DFT results

With DFT (r2SCAN), we obtain for La2SrIn intermetallic (space group P4/mmm, #123) an out-of-plane (c-axis) ρλ product of 58.61 10⁻¹⁶ Ω m².

Calculations on Rb2CsKAg4Se4 (space group C2/m) with PET-OMat-S (machine-learned potential) yield a Hill shear modulus of 14.36 GPa, a VRH Young's modulus of 36.46 GPa, a ν_H of 0.270, a longitudinal sound speed in the polycrystalline material of 3.070 km s⁻¹, a shear sound speed (polycrystalline) of 1.724 km s⁻¹ and an elastic Debye temperature θ_D of 181.4 K.

Calculations on Sr4Te2BrCl3 (space group Cm) with DFT (r2SCAN) yield a lowest zone-center optical phonon frequency (negative if imaginary) of 51.01 cm-1, an average ε_∞ of 3.793 and an orientationally averaged refractive index in the long-wavelength limit of 1.948.

Calculations on Zr2PtCuAl4 intermetallic (space group Amm2, #38) with DFT (PBEsol) yield a mean density of states in a window of roughly ±0.2 eV centred on E_F of 0.553 states/eV per atom, a Hill shear modulus of 66.58 GPa, a VRH Young's modulus of 171.9 GPa, a ν_H of 0.291, a longitudinal sound speed in the polycrystalline material of 5.704 km s⁻¹ and a shear sound speed (polycrystalline) of 3.099 km s⁻¹.

With optPBE-vdW, we obtain for B2 MnRh a cell volume per atom of 14 Å3/atom. As measured, MnRh (Pm-3m) has a volume of 14.20 Å³/atom (diffraction).

Calculations on Hf2SnSSe5 (space group P3m1, #156) with OFR2 yield a harmonic average of the effective mass of holes over crystal directions of 0.304 m0.

Calculations on Zn3SSeTe (space group Cm, #8) with HISS+SOC yield a cell volume per atom of 23 Å3/atom.

Calculations on kesterite copper zinc tin sulphide (+1.2% equibiaxial strain in (001)) with revPBE0 yield a calculated VBM–CBM gap of 2.0 eV.

With DFT (r2SCAN), we obtain for Mg5S3SeTe (space group Imm2) (+2.25% shear strain between [100] and [010]) an avg. NN distance r_NN of 2.513 angstrom, a minimum first-shell distance around Te of 2.736 angstrom and a longest Te bond length in the first coordination shell of 2.736 angstrom.

Calculations on BiInSb2S6 (space group R3m, #160) with r2SCAN+D3(BJ) yield a lowest zone-center optical phonon frequency (negative if imaginary) of 18.43 cm-1.

Calculations on AgTl2AlF6 (space group Fm-3m) with DD-RSH-CAM+SOC yield a calculated minimum direct energy gap of 6.776 eV.

Calculations on In2GaSb2As (space group P3m1) with DFT (r2SCAN) (remark: without LO-TO splitting) yield a highest-frequency Γ mode without LO–TO splitting of 241 cm-1.

With DFT (r2SCAN), we obtain for Mo3Co intermetallic (space group Pm-3n, #223) (with the lattice vectors of Mo3Al) (remark: doubtful; without LO-TO splitting) a highest-frequency Γ mode without LO–TO splitting of 250 cm-1.

Calculations on the tin germanide SnGe5 (space group P3m1, #156) (at 1.5 gigapascals) with DFT (r2SCAN) yield a unit cell dimension a of 4.094 angstrom, a unit cell dimension c of 10.05 angstrom, a crystal density of 5.488 g/cm^3, an avg. NN distance r_NN of 2.469 angstrom, a minimum first-shell distance around Sn of 2.560 angstrom and a longest Sn bond length in the first coordination shell of 2.629 angstrom.

Calculations on LaAuGa6 intermetallic (space group P4/mmm, #123) (at 10 gigapascals) with DFT (PBEsol) yield a cell volume per atom of 18 Å3/atom.

With PET-MAD-S 1.6 (machine-learned potential), we obtain for CsK2RbAu2P2 (space group Pm, #6) (-1% equibiaxial strain in (001)) a cell volume per atom of 31 Å3/atom.